Simulation summary

formula; symmetry; case; experimental value; functional; remark; result
Hf4N2AsS; P-6m2; -; -; MACE-MPA-0 (machine-learned potential); -; "c44 97.18 GPa; ν_VRH 0.292; aggregate compressional wave velocity VP 4.714 km s⁻¹; aggregate shear-wave velocity VS 2.556 km s⁻¹; elastic Debye temperature θD 344.8 K"
Cd2Zn3S2Te3; R3m; (0001)-plane biaxial strain: +1%; -; Stillinger-Weber (force field); -; V/N 27.1 Å³ per atom
TiV2Ta3Ge3; Amm2; +2.25% shear strain between [001] and [100]; -; DFT (r2SCAN); -; net spin moment 0.35 μB per atom
Ti4MoGeSi2; Cmmm; -; -; DFT (r2SCAN); -; formation enthalpy -0.51 eV atom⁻¹
TaPbSe2; P63/mmc; -; TaPbSe2 (P-6m2): volume 23.96 Å³/atom (diffraction); DFT (r2SCAN); -; V/N 24.5 Å³ per atom
Mn2Cd5Ga; Pbam; lattice parameters set to Mn2Zn5Ga values; -; DFT (r2SCAN); -; "aggregate compressional wave velocity VP 5.864 km s⁻¹; aggregate shear-wave velocity VS 2.767 km s⁻¹; elastic Debye temperature θD 386.3 K"
MnAgGa2; P4/mmm; -; -; MS-B86bl; -; "average DOS within approximately ±0.2 eV of the Fermi level 0.361 states/eV per atom; average electron speed at the Fermi level 4.901 10⁵ m/s; spin polarization near the Fermi level 22.48 %; max. atomic spin moment ms 2.399 μB"
ZrNbSe4; P2/m; -3% [001] uniaxial strain; -; r²SCAN+rVV10; -; "maximum first-shell bond length around zirconium 2.671 Å; average strain perpendicular to the loading direction 0.612 %"
D022 VPt3; I4/mmm; ε = -3% along [001], all other strain components zero; unstrained VPt3 (I4/mmm): saturation moment per atom 0.025 μB (4.2 K, high-field magnetization to 150 kOe); DFT (r2SCAN); -; net spin moment 0.25 μB per atom
TiTaMo5; Fmm2; -; -; EAM (force field); -; "Hill-averaged shear modulus GH 97.23 GPa; Hill-averaged Young's modulus 254.6 GPa; ν_VRH 0.309; aggregate compressional wave velocity VP 5.818 km s⁻¹; aggregate shear-wave velocity VS 3.057 km s⁻¹; elastic Debye temperature θD 402.6 K"
CuNCO; Cm; -; -; DFT (r2SCAN); -; conduction-band effective mass 1.33 m₀
Y2ScAlN4; C2/m; +2% uniaxial strain along [010]; -; PET-MAD-S 1.6 (machine-learned potential); -; "strain energy per atom 3.944 meV per atom; σ_uniaxial (tensile > 0) 4.982 GPa"
CaBAsO5; P3121; -; -; SevenNet-l3i5 (machine-learned potential); -; V/N 12.0 Å³ per atom
Hf2NbSnS8; P2/m; -2% uniaxial strain along [001]; -; r²SCAN+D3(BJ); -; V/N 21.5 Å³ per atom
stannite Cu2HgSnTe4; -; -1.2% [001] uniaxial strain; -; SOGGA; -; "strain energy per atom 0.424 meV per atom; σ_uniaxial (tensile > 0) -0.380 GPa"
Sn3Zr2SSe9; P3m1; -; -; HSE06+D3(BJ); -; computed minimum direct band gap 1.574 eV
TaW3S5Te3; Pm; -; -; MACE-MPA-0 (machine-learned potential); doubtful: it includes the strain energy of another functional's geometry; formation enthalpy -0.56 eV atom⁻¹
Ir3Ni2Cu; P4mm; -; -; DFT (PBEsol); -; V/N 12.5 Å³ per atom
LaFeCuAl5; Imm2; applied [001]–[010] shear of +2.25%; -; mBEEF; -; average DOS within approximately ±0.2 eV of the Fermi level 0.484 states/eV per atom
Sr2ZrPd3Sb4; P-4m2; -; -; DFT (PBEsol); -; "a-axis lattice constant 4.544 Å; c-axis lattice parameter 11.56 Å; crystallographic density Dx 7.462 g/cm^3; nearest-neighbor distance averaged over all atoms 2.856 Å"
PbCuPt2O6; Cmmm; lattice parameters set to PbPdPt2O6 values; -; DFT-LDA; -; net spin moment 0.00 μB per atom
Bi6S2Te7; C2/m; (100)-plane biaxial strain: -4.5%; -; evGW0@r²SCAN; -; computed minimum direct band gap 1.018 eV
Li3Zn; Fm-3m; -; -; DFT (PBEsol); -; "c44 21.96 GPa; ν_VRH 0.334"
PdNi2Si2; I4/mmm; under an applied pressure of 2 GPa; -; v2-sregTM; -; average DOS within approximately ±0.2 eV of the Fermi level 0.605 states/eV per atom